Calculated properties

formula & symmetry & case & method & remark & result & experiment \\
\hline
CdI2-type SiS2 & P-3m1 & - & r²SCAN+D3(BJ) & - & volume 18.1 Å³ per atom & SiS2 (I-42d): volume 21.34 Å³/atom (diffraction) \\
WMoRhAl5 & P4/mmm & Zn substituting for Al (next to 6 Al, 2 Mo, 2 Rh and 2 W), 1 in 20 & optB86b-vdW & doubtful: it includes the strain energy of another functional's geometry & substitution energy 0.59 eV & - \\
WFe$_{4}$Zn & F-43m & substitutional gold impurity at the iron site, 1 in 16 & hybrid DFT (HSE06) & - & density of states within about 0.4 eV of the Fermi level 0.389 states/eV per atom; spin polarisation near the Fermi level 2.61 %; net spin moment of the cell 35.45 μB; largest spin moment on one atom 3.011 μB & - \\
ordered Sn$_{0.25}$Si$_{0.75}$ & P-4m2 & substitutional bismuth impurity at the tin site (site 2 of 2), 1 in 6 & DFT (LDA) & doubtful: it includes the strain energy of another functional's geometry & substitution energy 0.97 eV & - \\
Hf$_{4}$FeIr$_{3}$ & I4/mmm & neutral iridium vacancy (8-fold site), 32-atom cell, from the pure elements & r²SCAN+rVV10 & doubtful: it includes the strain energy of another functional's geometry & defect formation energy 3.13 eV & - \\
Zr$_{3}$B$_{4}$ & Immm & neutral interstitial hydrogen atom, 35-atom cell & r²SCAN+rVV10 & - & density of states within about 0.4 eV of the Fermi level 0.359 states/eV per atom & - \\
Pd$_{2}$InSb & P-6m2 & substitutional silicon impurity at the antimony site, 1 in 8 & DFT (PBEsol) & - & density of states within about 0.4 eV of the Fermi level 0.465 states/eV per atom & - \\
BaInTeO6 & P312 & - & DFT (PBEsol) & without LO-TO splitting & top optical phonon 651 cm⁻¹ & - \\
Cs$_{4}$BeP$_{2}$ & R-3m & - & HLE16 & - & mean electron mass 0.45 electron masses & - \\
hexagonal perovskite barium nickelate & - & substitutional vanadium impurity at the nickel site, 1/6 substitution & r²SCAN+rVV10 & - & substitution energy -4.82 eV & - \\
Te & P2$_{1}$2$_{1}$2$_{1}$ & (010) slab, 8.5 Å film & DFT (PBEsol) & - & calculated band gap 0.31 eV & bulk Te (P3121): band gap 0.33 eV \\
Pt$_{5}$PdZn$_{2}$ & Pbam & neutral platinum vacancy (site 2 of 3), 32-atom cell, from the pure elements & DFT (PBEsol) & - & defect formation energy 1.58 eV & - \\
Ti$_{2}$NiAu & P4mm & - & hybrid DFT (HSE06) & - & density of states within about 0.4 eV of the Fermi level 0.501 states/eV per atom & - \\
Y$_{2}$PtIn & P4/mmm & (110) slab, 10.0 Å film & PET-OMat-S (machine-learned potential) & - & surface energy 0.88 J/m² & - \\
ordered SbGaS$_{0.5}$Se$_{2.5}$ & Cm & - & PET-MAD-S 1.6 (machine-learned potential) & doubtful: it includes the strain energy of another functional's geometry & energy of formation -0.41 eV per atom & - \\
CoNi2Al2 & R-3m & (0001) surface, 9.7 Å film & DFT (PBEsol) & - & work function 4.79 eV & - \\